r2SCAN meta-GGA gives rhombohedral Na2Cd(CO3)2 (R-3) a hydrogenic donor binding energy of 255.50 meV, an orbit radius of a donor electron in the hydrogenic model of 4.2 Å and a total (electronic + ionic) dielectric constant ε0 for screening of a point charge of 7.6.
r2SCAN meta-GGA predicts that NiAs-type CoSb has a mean atomic volume of 16.5 A^3/atom. As measured, it has a volume of 17.03 Å³/atom (diffraction).
r2SCAN+rVV10 predicts that the (010) face of orthorhombic perovskite CaZrO3 has an E_surf of 1.49 J/m2.
r2SCAN+rVV10 predicts that orthorhombic RbSiN2H (Cmce) has a mean atomic volume of 13.5 A^3/atom.
r2SCAN meta-GGA predicts that orthorhombic terbium nickel telluride Tb5Ni2Te2 (Cmcm) has a density ρ of 8.08 g/cm³, an energy relative to the most stable decomposition products of 147 meV per atom and a DOS at the Fermi level of 0.79 per eV per atom.
VASP (PBEsol with hybrid band edges) predicts that GaSb with 35% AlSb, doped with 10^18.5 cm⁻³ Si, grown at 700 °C with anion share 0.67 has a common logarithm of the number of holes per cubic centimeter of 18.49, a common logarithm of the solubility per cubic centimeter of 19.30 and a dopant supersaturation of -0.265 eV.
r2SCAN meta-GGA predicts that interstitial O in LuCu2InO4 (Pnnm) has a binding energy of a single interstitial O atom of 0.97 eV, a change in cell volume induced by one extra oxygen atom of 1.7 Å^3, a change in total magnetization of the cell upon insertion of one O atom of 2 Bohr magnetons and a magnitude of the volume change on inserting one O atom of 1.7 Å^3.
r2SCAN meta-GGA predicts that HfZrO4 (P-4m2) has a self-trapping energy of the hole polaron of 0.71 eV and a position of the hole polaron level relative to the valence band edge of 2.46 eV.
r2SCAN+rVV10 gives cubic intermetallic PtPbBi (F-43m) a computed band gap of 0.00 eV.
r2SCAN meta-GGA gives Mg3Ir4Ga8 (Pm-3m) a total magnetic moment per atom of 0.00 μB/atom.
VASP (PBEsol with hybrid band edges) gives SnO, doped with 10^17 cm⁻³ K, grown at 300 °C with anion share 0 an acceptor ionization energy of 0.0606 eV.
r2SCAN+rVV10 predicts that the (11-23) face of rhombohedral sodium cadmium chloride Na2Cd3Cl8 (R-3m) has an E_surf of 0.33 J/m2.
r2SCAN+rVV10 predicts that cubic francium protactinium oxide FrPaO3 (Pm-3m) has a density ρ of 9.50 g/cm³ and an energy relative to the most stable decomposition products of -128 meV per atom.
r2SCAN meta-GGA predicts that orthorhombic ordered Pd2Sb0.5P0.5 (Cmc21) has a mean atomic volume of 16.3 A^3/atom.
r2SCAN+rVV10 gives the (001) face of monoclinic thorium telluride ThTe3 (P21/m) a depth of the conduction band minimum below the vacuum level in semilocal DFT of 5.05 eV and an ionization potential (semilocal DFT) of 5.72 eV.
HSE06, with the vacuum from r2SCAN+rVV10 predicts that the (0001) surface of Li2PtCl6 (P-31m) has an E_vac − E_VBM (HSE06) of 8.52 eV and a depth of the HSE06 conduction band edge below the vacuum level at the most stable surface of 5.07 eV.
r2SCAN+rVV10 predicts that hexagonal cesium lutetium selenide CsLuSe2 (P63/mmc) has a formation energy from the elements of -1.98 eV atom⁻¹.
HSE06 hybrid DFT gives rhombohedral ReSbO6 (R-3) a computed band gap of 3.06 eV.
r2SCAN meta-GGA gives the (001) surface of TiGeSe (P4/nmm) an E_surf of 0.28 J/m2.
r2SCAN meta-GGA gives tetragonal lanthanum iron cobalt silicide LaFeCoSi2 (I-4m2) a maximum on-site magnetic moment of 1.42 Bohr magnetons, a magnetisation μ0M of 0.00 T and an absolute value of the spin polarization at EF of 0.0 %.
r2SCAN+rVV10 gives orthorhombic TiOCl2 (Imm2) a mean atomic volume of 19.3 A^3/atom.
VASP (PBE, rigid bands) gives H|Ge1Si1|Cl at −1.5% strain with 16.5×10¹² holes per cm² a Stark-induced change in the band gap of 45 meV.
r2SCAN meta-GGA gives the (001) face of orthorhombic silver antimonide Ag7Sb (Pmmn) an E_vac − EF of 4.26 eV.
r2SCAN+rVV10 predicts that tetragonal Ca2ZnO2Br2 (I4/mmm) has a density ρ of 4.35 g/cm³, an energy relative to the most stable decomposition products of 40 meV per atom and an energy of cohesion of 4.48 eV atom⁻¹.
r2SCAN meta-GGA predicts that hexagonal potassium strontium yttrium fluoride KSrYF6 (P-6) has a mean atomic volume of 13.9 A^3/atom.
r2SCAN meta-GGA gives cubic ZnNH (P213) a total magnetic moment per atom of 0.00 μB/atom.
B3LYP predicts that Tm2SiO5 (P21/c) has a mean atomic volume of 12.6 A^3/atom. Measurements on Tm2SiO5 (P21/c) find a volume of 12.20 Å³/atom (diffraction).
vdW-DF-cx gives monoclinic BaGeCl4 (P21) a mean atomic volume of 27.1 A^3/atom.
r2SCAN meta-GGA gives monoclinic sodium gallium fluoride NaGa2F7 (C2) a density ρ of 4.20 g/cm³, an energy relative to the most stable decomposition products of 9 meV per atom and an energy of cohesion of 4.23 eV atom⁻¹.
HSE06 hybrid DFT predicts that rhombohedral silver indium iodide AgIn2I3 (R-3) has a computed band gap of 2.46 eV.
r2SCAN meta-GGA gives the (112) face of tetragonal nickel platinum germanide NiPtGe (P4/nmm) (spin polarisation off) an E_surf of 1.28 J/m2.
r2SCAN meta-GGA predicts that triclinic yttrium bismuth rhenium oxide YBi2ReO8 (P-1) has a mean atomic volume of 14.8 A^3/atom.